Calculated properties

According to DFT-PBEsol, Fe2Au3Ge (P63/mmc) has a magnetic moment per atom of 1.02 Bohr magnetons per atom.
According to OFR2, TiAl3-type VPt3 has a magnetic moment per atom of 0.22 Bohr magnetons per atom. As measured, it has a saturation moment per atom of 0.025 μB (4.2 K, high-field magnetization to 150 kOe).